DFT results

Crystal & Space group & Case & measured & Theory & Formation energy [eV/atom] \\
\hline
NaMoOF$_{2}$ & Imma & - & - & DFT-r2SCAN & -2.23 \\
Zr$_{2}$Mn$_{3}$Co$_{3}$Ir$_{2}$ & R$\bar{3}$m & - & - & DFT-r2SCAN & -0.45 \\
ordered Sr$_{0.4}$Ca$_{0.6}$N$_{2}$ & I4/mmm & - & - & DFT-r2SCAN & -0.60 \\
YAu$_{2}$ & P6/mmm & - & YAu2 (I4/mmm): formation enthalpy -253.8 kJ/mol (high-temperature direct synthesis calorimetry) & DFT-r2SCAN & -0.82 \\
MoO$_{3}$ & P4/nmm & - & MoO3 (orthorhombic, Pnma): formation enthalpy -745 kJ/mol (298 K) & r2SCAN+U & -1.87 \\
Fe$_{4}$Rh$_{5}$ & P4/mmm & - & - & DFT-r2SCAN & -0.19 \\
wurtzite HgTe & - & - & HgTe (F-43m): formation enthalpy -33.9 kJ/mol (298 K) & DFT-r2SCAN & -0.19 \\
ZnAuF$_{3}$ & Pm$\bar{3}$m & - & - & DFT-PBE & -1.35 \\
YCo$_{2}$B$_{2}$ & P$\bar{1}$ & NSP calculation & - & DFT-PBE & -0.54 \\
Rb$_{2}$HgNiCl$_{6}$ & Fm$\bar{3}$m & - & - & r2SCAN+rVV10 & -1.52 \\
Ba$_{2}$PbSn$_{2}$S$_{5}$ & P$\bar{1}$ & - & - & r2SCAN+rVV10 & -1.34 \\
Rb$_{2}$ZnF$_{4}$ & Pnma & - & - & r2SCAN+rVV10 & -2.82 \\
YRh2Sn & Fm-3m & - & - & DFT-PBE & -0.76 \\
NaBe$_{2}$BO$_{3}$F$_{2}$ & R3 & - & - & DFT-r2SCAN & -2.92 \\
UNi$_{2}$Si$_{2}$ & I4/mmm & - & - & DFT-PBE & -0.61 \\
LaCl$_{2}$F & P6$_{3}$/mmc & - & - & optB86b-vdW & -3.19 \\
KIn$_{3}$Br$_{4}$ & R3m & - & - & r2SCAN+rVV10 & -1.02 \\
Mg3V2O5 & P21/m & - & - & DFT-r2SCAN & -2.66 \\
ScOF & Pmmn & - & - & HSE06+D3 & -3.95 \\
LiCu$_{2}$Si & Fm$\bar{3}$m & - & - & DFT-r2SCAN & -0.21 \\
Li2HfTeO6 & R3 & - & - & r2SCAN+rVV10 & -2.38 \\
monoclinic strontium cobalt tungstate & C2/m, No. 12 & - & - & r2SCAN+U & -2.63 \\
Sr$_{2}$C$_{6}$(CO$_{3}$)I$_{2}$ & Amm2 & - & - & r2SCAN+rVV10 & -1.24 \\
BaPd2Zn3 & Cmcm & - & - & DFT-r2SCAN & -0.53 \\